DFT-PBE gives an InGaAsBi(11-20) slab in R3m (8.8 Å thick) an ionization energy of 4.31 eV. When MgO (Fm-3m) is measured, the ionisation energy is 6.7 eV (MIES). PBEsol+D3(BJ) gives a rock salt magnesium monoxide(110) slab (18.0 Å thick) an ionization energy of 4.71 eV. HSE06@PBE predicts that a KNa2SbS4(001) slab in I-42m (7.8 Å thick) has an ionization energy of 6.97 eV. DFT-PBEsol gives a two-dimensional crystal of Hf2Zr2Se3S5 an ionization energy of 5.88 eV. DFT-PBE predicts that an In4GaAs4Sb(11-20) slab in R3m (6.5 Å thick) has an ionization energy of 4.82 eV. DFT-PBE gives a two-dimensional crystal of Pb2Ge6S3Se5 an ionization energy of 4.78 eV. PBE+D3(BJ) predicts that a Ga3Al2PAs4(11-20) slab in R3m (4.0 Å thick) has an ionization energy of 5.38 eV. As measured, Ge2SSe (alloy, Pnma) has an ionisation energy of 5.6 eV (XPS). DFT (r2SCAN) predicts that a two-dimensional crystal of Ge2SSe in P21/m (3 ML) has an ionization energy of 4.89 eV. In experiments on CsPbBr3 (orthorhombic perovskite, Pnma), the ionisation energy is 5.61 eV (film, UPS). PBE+D3 gives an orthorhombic caesium lead bromide(010) slab (6.8 Å thick) an ionization energy of 5.76 eV. BLYP predicts that a SnGe(11-20) slab in R-3m (slab thickness 8.5 Å, H-passivated) has an ionization energy of 4.26 eV. HSE06@PBE predicts that the (0001) surface of β-Si3N4 in P63/m (4.4 Å film) has an ionization energy of 6.75 eV. HSE06@PBE gives a 2H-aluminum monophosphide(10-10) slab (16.7 Å thick) an ionization energy of 6.16 eV. HSE06@PBE predicts that an InAl2N3(11-20) slab in P3m1 (9.8 Å thick) has an ionization energy of 6.02 eV. optB86b-vdW gives a (0001)-oriented surface of Y2O3 (yttrium sesquioxide) in R-3c (10.1 Å thick) an ionization energy of 3.71 eV. PBE0@PBE gives a two-dimensional crystal of Bi4S3Se3 in C2/m (layer number N = 1) an ionization energy of 6.83 eV. DFT-PBEsol predicts that a KLaHf2O6(100) slab in Imm2 (8.8 Å thick) (remark: doubtful: the cells may differ in a second way, such as a distortion that only some of them made, so their differences needn't come from the stated change) has an ionization energy of 6.01 eV. PBE+D3(BJ) predicts that an antifluorite dilithium oxide(110) slab (11.5 Å thick) has an ionization energy of 4.85 eV. DFT-PBE gives the (11-20) surface of In2GaAlN4 in P3m1 (6.7 Å film) an ionization energy of 5.46 eV. DFT-PBEsol predicts that the (11-20) surface of In3PAs2 in P3m1 (4.2 Å film) has an ionization energy of 5.19 eV. hybrid DFT (HSE06) predicts that a fluorite-type plumbous fluoride(111) slab (13.8 Å thick) has an ionization energy of 7.63 eV. DFT (r2SCAN) predicts that the (11-20) surface of In5N2P3 in R3m (7.8 Å film) has an ionization energy of 5.38 eV. When CdS (phase not stated) is measured, the ionisation energy is 6.7 eV (single crystal, (110) face, 1x1 surface). PBE+D3(BJ) gives a zinc blende cadmium monosulfide(110) slab (12.6 Å thick) an ionization energy of 6.00 eV. DFT-PBE gives a w-indium mononitride(11-20) slab (5.3 Å thick) an ionization energy of 5.20 eV. PBE+D3(BJ) gives a two-dimensional crystal of Sb2SSeTe in R3m (2 ML) (remark: doubtful) an ionization energy of 4.33 eV.